- CuBaTeF (P4/nmm): PBE+D3(BJ) energy of formation -1.93 eV per atom
- TaVO4 (Cmmm), -1.2% uniaxial strain along [001]: PBE volume 11.2 Å³ per atom
- HfAl2CaO6 (P4/mmm): PBE (remark: doubtful) hole mass (harmonic mean over directions) 0.826 m_e
- copper(I) fluoride (CuF) (I4/mmm): r2SCAN+D3(BJ) net moment 0.04 μB per atom
- Mg2Zn3O5 (Imm2): optB88-vdW mean electron mass 0.25 electron masses
- Cu2BaPAs (I4mm): PBEsol lattice constant a 4.087 Å, lattice constant c 11.56 Å, density 6.369 g/cm³, mean distance to the nearest neighbour 2.556 Å
- MoSnLi2O6 (R-3), -4.5% biaxial strain in the (0001) plane, other dimensions held: HSE06 calculated smallest direct gap 4.229 eV
- Ti3ZrO8 (Cm), +2% uniaxial strain along [100]: PW91 volume 12.5 Å³ per atom
- InScY2N4 (I4/mmm), -1% biaxial strain in the (110) plane: PBE0 calculated band gap 2.18 eV
- rubidium tungstate (Rb2WO4) (Fd-3m): HSE06@PBE calculated smallest direct gap 6.114 eV
- Al2WMoN4 (P3m1): PET-MAD-S 1.6 (machine-learned potential) volume 11.1 Å³ per atom
- PtVS4 (P2/m): rev-vdW-DF2 density 5.735 g/cm³, mean distance to the nearest neighbour 2.383 Å, lattice constant a 5.280 Å, lattice constant b 3.421 Å, lattice constant c 6.000 Å, β of the conventional cell 90.02 °
- Na2NbSbO6 (R-3), R-3 order with 100% unlike pairs: PBE density 4.380 g/cm³, mean distance to the nearest neighbour 2.056 Å, lattice constant a 5.410 Å, lattice constant c 32.00 Å
- LiNbO3-type zinc metastannate: TPSS energy of formation -1.64 eV per atom
- Ti2ZrBa3O9 (Cmm2), -0.8% biaxial strain in the (100) plane: PBEsol lattice constant a 5.724 Å, lattice constant b 16.96 Å, lattice constant c 4.125 Å, density 6.160 g/cm³, mean distance to the nearest neighbour 2.105 Å, shortest distance from Ba to its first shell of neighbours 2.751 Å
- trigonal Se (P3221): LDA shear modulus (Hill average) 26.45 GPa, Young's modulus (Hill average) 64.76 GPa, elastic constant C11 53.77 GPa, elastic constant C12 15.03 GPa, elastic constant C13 34.95 GPa [expt.: shear modulus 9 GPa, Young's modulus 24 GPa, C11 18.7 GPa (hexagonal, single crystal, 300 K), C12 6.6 GPa (single crystal), C13 20.2 GPa (at room temperature, on a single crystal)]